1. Dy3GaSe2 (Immm): HSE06 (remark: 4f levels left out) theoretical band gap 0.00 eV
2. AgSn2As3 (Cc, monoclinic): HSE06 theoretical band gap 0.00 eV
3. barium yttrium oxide (Pnma, orthorhombic): DD-RSH-CAM with spin-orbit coupling theoretical band gap 6.15 eV
4. Sr2Rh2Ga (C2/c, monoclinic): r2SCAN+rVV10 theoretical band gap 0.00 eV
5. hexagonal ditungsten trinitride: HSE06 theoretical band gap 0.00 eV
6. SnGeS2 (Pmc21, orthorhombic): HSE06 theoretical band gap 1.30 eV
7. Cu4Al4(TeO4)(SO4)7 (Cm, monoclinic): r2SCANh theoretical band gap 2.05 eV
8. LuNiRu (Imma, orthorhombic): r²SCAN theoretical band gap 0.00 eV
9. Y2Hf2N3 (C2/m, monoclinic): PBEsol theoretical band gap 0.00 eV
10. K6HgS4 (P63mc): r2SCAN+rVV10 theoretical band gap 2.01 eV
11. BaNi2Al9 (P6/mmm, hexagonal): r²SCAN theoretical band gap 0.00 eV
12. Ba7SnTa16O48 (P-31m, trigonal): r2SCANh theoretical band gap 4.86 eV
13. In2BiTe (I41/amd): r2SCAN+rVV10 theoretical band gap 0.00 eV
14. wurtzite-derived Zn2PN3: HSE06 theoretical band gap 4.23 eV [observed: band gap 3.7 eV (powder, diffuse reflectance)]
15. AuSn8W7O32 (P1, triclinic): HSE06 theoretical band gap 1.17 eV
16. Cu16Si8OSe16S7 (Pm): r2SCANh theoretical band gap 1.76 eV
17. germanium: HSE06 theoretical band gap 0.77 eV
18. Ga8SnSi7O28 (P1, triclinic): HSE06 theoretical band gap 5.05 eV
19. La3PdSb2 (Pnma, orthorhombic): r²SCAN theoretical band gap 0.00 eV
20. BaSbO3 (R-3, rhombohedral): HSE06 theoretical band gap 1.54 eV [observed: BaSbO3 (breathing-distorted cubic perovskite, Fm-3m): smallest direct gap 2.54 eV (powder, 300 K, diffuse reflectance spectroscopy)]
21. Ba11W4O23 (P1, triclinic): HSE06 theoretical band gap 4.66 eV
22. lead titanate (R-3, rhombohedral): r2SCAN+U+rVV10 theoretical band gap 2.43 eV
23. InGa2As3 (Cc): G0W0 with spin-orbit coupling theoretical band gap 0.92 eV
24. Ga(CH2N2)(CH4N2)(CH5PO3N2)2(PO3)(OH)2·H2O (P1, triclinic): HSE06+D3 theoretical band gap 6.05 eV